## half-Heusler MgCuBi in F-43m
r2SCAN+D3(BJ) results
frequency of the lowest Γ-point optical mode (negative values denote imaginary frequencies): 149.4 cm⁻¹

## O2PbSn in Pma2, ε_biax = +2% in the (001) plane
rev-vdW-DF2 results
remark: doubtful: the k-points may have missed a band edge, or a crossing of bands
calculated bandgap: 1.64 eV

## CdTe3Zn2 in P3m1, +2% axial strain in the [1-100] direction
PET-MAD-S 1.6 (machine-learned potential) results
strain energy Es: 2.079 meV per atom
longitudinal stress in uniaxial tension (+) or compression (−): 1.057 GPa

## PtSe4Zr in P-3m1
PBE+D3(BJ) results
ρλ figure of merit for c-axis transport: 105.8 10⁻¹⁶ Ω m²

## Cl3PSr3 in Pm-3m
PBE+D3 results
mh* (harmonic average over directions): 0.405 mₑ

## B2 RuZr in Pm-3m
DFT (PBE) results
mean atomic volume: 17.5 Å³/atom
experiment: volume = 17.16 Å³/atom (diffraction)

## Se2Zr in P-3m1, +1% axial strain in the [1-100] direction
MACE-MPA-0+D3(BJ) (machine-learned potential) results
mean atomic volume: 24.8 Å³/atom

## cubic double perovskite Ba2NbO6Y, ε_biax = -0.5% in the (111) plane
PET-MAD-S 1.6+D3(BJ) (machine-learned potential) results
mean atomic volume: 14.9 Å³/atom
experiment: unstrained Ba2NbO6Y (Fm-3m): volume = 14.99 Å³/atom (diffraction)

## NiPd in R-3m, biaxially strained by +2% in the (0001) plane, cell otherwise fixed
DFT (r2SCAN) results
density of states within about 0.2 eV of the Fermi energy: 0.580 states/eV per atom
mean Fermi velocity ⟨vF⟩: 4.937 10⁵ m/s
spin polarisation near the Fermi level: -51.62 %
largest on-site spin moment: 1.005 μB

## Ga4SeTe3 in P-3m1, P-3m1 configuration, 17% heteroatomic pairs
PET-MAD-S 1.6+D3(BJ) (machine-learned potential) results
mean atomic volume: 28.7 Å³/atom

## Ge7Si in Amm2, +2% axial strain in the [010] direction
Tersoff (force field) results
mean atomic volume: 22.6 Å³/atom

## Hf2MoN3 in P-3m1
PET-OMAD-S (machine-learned potential) results
remark: without LO-TO splitting
highest phonon wavenumber at q = 0 (without LO–TO splitting): 585 cm⁻¹